Calculated properties

Q: What does GGA-PBEsol give for CoPtRuTi (Pmmm)?
A: The volume is 13.1 Å^3/atom.

Task: estimate the PET-OMat-S (machine-learned potential) result for AlInN<sub>7</sub>Sc<sub>5</sub> (Cm).
Answer: volume 11.3 Å^3/atom

Task: estimate the PET-OMat-S (machine-learned potential) result for Al<sub>5</sub>Cu<sub>3</sub>Ni<sub>2</sub> (P4/mmm).
Answer: volume 12.7 Å^3/atom

Task: estimate the PET-OMat-S (machine-learned potential) result for MgSSnTe (P4/mmm) (at 1.5 GPa).
Answer: volume 25.4 Å^3/atom

Q: What does GGA-PBEsol give for ZnS (P63mc) (-1% biaxial strain in the (0001) plane)?
A: The volume is 19.0 Å^3/atom.
Experimentally, unstrained ZnS (16-layer polytype, P63mc) has a volume of 19.78 Å³/atom (diffraction).

Task: estimate the MACE-MPA-0 (machine-learned potential) result for Li5AgO2S (P4/mmm) (-1.5% uniaxial strain along [100]).
Answer: volume 13.8 Å^3/atom

Task: estimate the DFT-LDA result for Al2Se2Te (R3m).
Answer: volume 22.6 Å^3/atom

Q: What does MACE-MPA-0 (machine-learned potential) give for CaAgNiP2 (I-4m2)?
A: The volume is 16.7 Å^3/atom.